DFT results

HSE06+D3 predicts that C6H6IP (P2_1/m) has a computed electronic band gap of 3.63 eV.

DFT (LDA) gives Hf5S4Se6 (C2/m) a computed electronic band gap of 0.53 eV. Experiment gives HfS0.8Se1.2 (alloy, CdI2-type layered hexagonal, P-3m1) a band gap of 1.54 eV (300 K, optical absorption).